Calculated properties

1. tetragonal ordered Cs₀.₂₅K₀.₇₅H (space group #139), under biaxial strain of +2.4% in the (001) plane: r²SCAN a 6.058 Å, lattice constant c 11.58 Å, ρ_calc 1.987 g/cm3, average distance from each atom to its closest neighbor 2.839 Å, shortest bond length from Cs to its first coordination sphere 3.029 Å, maximum first-shell Cs–neighbour separation r_max 3.089 Å
2. tetragonal B₂NP (space group #122): r²SCAN a 4.116 Å, lattice constant c 8.120 Å, ρ_calc 3.215 g/cm3, average distance from each atom to its closest neighbor 1.714 Å
3. layered LiO₂Rh (space group #166): PBEsol a 3.047 Å, lattice constant c 13.89 Å, ρ_calc 6.326 g/cm3, average distance from each atom to its closest neighbor 2.079 Å; vs lab value: a = 3.02, c = 14.3 Å (CsCl2I type)
4. Heusler MnCo2Si (space group Fm-3m): r²SCAN a 5.584 Å, ρ_calc 7.663 g/cm3, average distance from each atom to its closest neighbor 2.418 Å, shortest bond length from Mn to its first coordination sphere 2.418 Å, maximum first-shell Mn–neighbour separation r_max 2.418 Å; vs lab value: a = 5.65 Å (polycrystal, X-ray diffraction)
5. monoclinic AlCaCoSr (space group #8): r²SCAN a 7.170 Å, unit cell dimension b 4.140 Å, lattice constant c 8.316 Å, ρ_calc 2.999 g/cm3, average distance from each atom to its closest neighbor 2.780 Å, average distance between Co and its 3 nearest neighbours 2.390 Å
6. half-Heusler AuScSn, P = 1.5 GPa: PBEsol a 6.384 Å, ρ_calc 9.205 g/cm3, average distance from each atom to its closest neighbor 2.764 Å, shortest bond length from Au to its first coordination sphere 2.764 Å, maximum first-shell Au–neighbour separation r_max 2.764 Å, ΔV/V0 -1.388 %; vs lab value: AuScSn (F-43m) at ambient pressure: a = 6.419 Å (X-ray diffraction)
7. In4NSbPAs (space group Cm), +1.5% uniaxial strain along [010]: r²SCAN a 13.71 Å, unit cell dimension b 4.213 Å, lattice constant c 7.200 Å, ρ_calc 5.706 g/cm3, average distance from each atom to its closest neighbor 2.427 Å, shortest bond length from P to its first coordination sphere 2.558 Å
8. BiInSb2Te6 (space group R3m): r2SCAN+D3(BJ) a 4.306 Å, lattice constant c 61.51 Å, ρ_calc 6.722 g/cm3, average distance from each atom to its closest neighbor 3.015 Å
9. tetragonal tantalum arsenide (TaAs) (space group #109), ε_[001] = +1.5%, uniaxial: r²SCAN a 3.425 Å, lattice constant c 11.92 Å, ρ_calc 12.15 g/cm3, average distance from each atom to its closest neighbor 2.619 Å, shortest bond length from Ta to its first coordination sphere 2.619 Å, maximum first-shell Ta–neighbour separation r_max 2.621 Å; vs lab value: unstrained TaAs (tetragonal I4_1md, I41md): a = 3.433, c = 11.633 Å (80 K, synchrotron powder XRD)
10. VMo3 (space group Immm): r²SCAN a 4.393 Å, unit cell dimension b 4.394 Å, lattice constant c 6.214 Å, ρ_calc 9.378 g/cm3, average distance from each atom to its closest neighbor 2.691 Å, average distance between V and its 8 nearest neighbours 2.691 Å
11. monoclinic Ag₂O₄SiZn (space group #7), ε_[001] = -1%, uniaxial: HSE06 a 5.462 Å, unit cell dimension b 5.560 Å, lattice constant c 8.725 Å, ρ_calc 5.885 g/cm3, average distance from each atom to its closest neighbor 1.852 Å, shortest bond length from O to its first coordination sphere 1.632 Å; vs lab value: Ag2O4SiZn (Pc): a = 5.42 Å (powder X-ray diffraction, on the paper's own axes)
12. monoclinic BrCa₄ClH₆ (space group #12): r²SCAN a 15.01 Å, unit cell dimension b 3.864 Å, lattice constant c 6.708 Å, ρ_calc 2.687 g/cm3, average distance from each atom to its closest neighbor 2.405 Å, interaxial angle β in the conventional cell 116.5 deg
13. tetragonal GePTa (space group #129): r²SCAN a 3.504 Å, lattice constant c 7.771 Å, ρ_calc 9.905 g/cm3, average distance from each atom to its closest neighbor 2.564 Å
14. 21R-SiC (space group R3m), +2.4% uniaxial strain along [1-100]: r²SCAN a 3.131 Å, lattice constant c 52.77 Å, ρ_calc 3.166 g/cm3, average distance from each atom to its closest neighbor 1.891 Å, shortest bond length from Si to its first coordination sphere 1.889 Å, maximum first-shell Si–neighbour separation r_max 1.914 Å; vs lab value: unstrained SiC (21R, R3m): a = 3.08, c = 52.89 Å; unstrained SiC (phase not stated): density 3.16 g/cm³
15. trigonal ordered WS₀.₇₅Se₁.₂₅ (space group #156): r2SCAN+D3(BJ) a 3.247 Å, lattice constant c 25.66 Å, ρ_calc 8.694 g/cm3, average distance from each atom to its closest neighbor 2.468 Å, shortest bond length from Se to its first coordination sphere 2.518 Å, maximum first-shell Se–neighbour separation r_max 2.525 Å
16. CrRh (space group Pmma): r²SCAN a 4.153 Å, unit cell dimension b 2.640 Å, lattice constant c 4.583 Å, ρ_calc 10.24 g/cm3, average distance from each atom to its closest neighbor 2.551 Å, shortest bond length from Cr to its first coordination sphere 2.544 Å